Computed values

We ran DFT-r2SCAN on TaMoIr₂Si₂ in Pmc2₁ and found that its density of states within about 0.4 eV of the Fermi level is 0.358 states/eV per atom, its spin polarisation near the Fermi level is 0.08 % and its largest spin moment on one atom is 0.671 μB. When a neutral nitrogen monovacancy (V_N) (next to 3 Al and 1 Ga) in YGaAl₂N₄ in P3m1 (32-atom simulation cell) is calculated with DFT-PBE, the mean outward shift of the defect site's first shell of neighbours is 0.013 Å and the largest shift of a host atom is 0.194 Å. When the (010) surface of MgZn2O3 in Imm2 (14.5 Å film) is calculated with HSE06@PBE, the electron affinity is 4.22 eV. When a neutral bismuth monovacancy (V_Bi) in α-BiFeO₃ (30-site supercell, all Δμ = 0 relative to the elemental phases) is calculated with RPBE (remark: doubtful: it includes the strain energy of another functional's geometry), the formation energy is 3.60 eV. When a neutral Ti vacancy (next to 3 C and 3 N) in Hf3Ti3C2N4 in Cm (36-atom cell, from the pure elements) is calculated with DFT-PBEsol, the formation energy is 5.32 eV. When a carbon-for-nitrogen substitution (C_N) (next to 4 Nb and 2 Ti) in TiNbN₂ in Pmm2 (with 12.5% carbon) is calculated with DFT-PBEsol, the density of states within about 0.4 eV of the Fermi level is 0.614 states/eV per atom. We ran PBE+D3(BJ) on a zinc-for-gallium substitution (Zn_Ga) in In₃GaSe₃S in P3m1 (1 of 4 replaced) and found that its lattice constant a is 3.936 Å, its lattice constant c is 15.96 Å, its mean distance from the doped site to its 4 nearest neighbours is 2.515 Å and its change in volume per atom is -1.052 %. We ran DFT-PBEsol on a (001) slab of tetragonal LaC₂ in I4/mmm (9.8 Å thick film) and found that its work function is 4.23 eV. When a neutral Zr vacancy in HfZr2N3 in I4/mmm (30-atom cell, from the pure elements) is calculated with rev-vdW-DF2 (remark: doubtful: it includes the strain energy of another functional's geometry), the formation energy is 2.59 eV. We ran r²SCAN+D3(BJ) on a neutral arsenic antisite on the niobium site (As_Nb) (site 2 of 3) in Nb₄AsP₃ in C2 (32-atom simulation cell) and found that its density of states within about 0.4 eV of the Fermi level is 0.344 states/eV per atom. We ran MACE-MPA-0 (machine-learned potential) on a (110) slab of Co₂AgCu in P4mm (5.7 Å thick film) and found that its surface energy is 1.50 J/m2. We ran DFT-r2SCAN on the (001) surface of η-AuSn4 in Ccce (9.8 Å film) and found that its density of states within about 0.2 eV of the Fermi level is 0.395 states/eV per atom. We ran mBJ on an indium-for-hafnium substitution (In_Hf) in HfSe₂ in P3̄m1 (-1.5% (0001) epitaxial strain, dopant fraction 1/9) and found that its calculated widest gap near the Fermi level is 0.875 eV and its calculated gap between filled and empty levels is 0.000 eV. In experiments on undoped HfSe2 (P-3m1), the band gap is 1.24 eV (300 K, transmittance and thermoreflectance). We ran DFT-r2SCAN on a (110)-oriented film of FeRh (thickness ~8 Å, Mg replacing the outermost Fe atoms) and found that its work function is 4.20 eV. When a (112̄0) slab of CdHgSTe in P3m1 (6.5 Å thick film) is calculated with DFT-PBE, the ionization potential is 5.45 eV. When a (010) slab of ZrTiSi₄ in Amm2 (7.2 Å thick film) is calculated with DFT-PBEsol, the calculated band gap is 0.00 eV. We ran DFT-PBE on the neutral germanium self-interstitial (Geᵢ) in Si₆Ge₅Sn in P3m1 (36-atom simulation cell) (remark: doubtful) and found that its net spin moment of the cell is 0.436 μB and its largest spin moment on one atom is 0.016 μB. When AuCuSn₂ in P6̄m2 is calculated with DFT-PBEsol, the lattice constant a is 4.231 Å and the lattice constant c is 10.51 Å. When Zn substituting for Al (next to 8 Al, 1 Nb and 3 Ti) in TiNbAl6 in C2/m (5.56% Zn) is calculated with DFT-PBEsol, the lattice constant a is 9.404 Å, the lattice constant b is 3.803 Å, the lattice constant c is 7.617 Å, the mean distance from the doped site to its 12 nearest neighbours is 2.792 Å and the change in volume per atom is -0.335 %. We ran DFT-PBE on TiNb₂AlC₂ in P3m1 and found that its density of states within about 0.4 eV of the Fermi level is 0.336 states/eV per atom. We ran DFT-PBE on an oxygen-for-nitrogen substitution (O_N) (site 4 of 4) in GeSi₂N₄ in R3m (1 of 16 replaced) and found that its substitution energy is -0.72 eV. We ran DFT-PBEsol on a (110) slab of CoMn in Pm3̄m (6.0 Å thick film) and found that its magnetic moment is 1.96 μB/atom. We ran DFT-PBE on a neutral gallium monovacancy (V_Ga) (site 3 of 3) in Ga₃AlO₆ in R3 (40-atom simulation cell) and found that its net spin moment of the cell is 2.999 μB and its largest spin moment on one atom is 0.391 μB. We ran rSCAN on Ga₂CS in R3m and found that its calculated widest gap near the Fermi level is 1.123 eV and its calculated gap between filled and empty levels is 1.123 eV.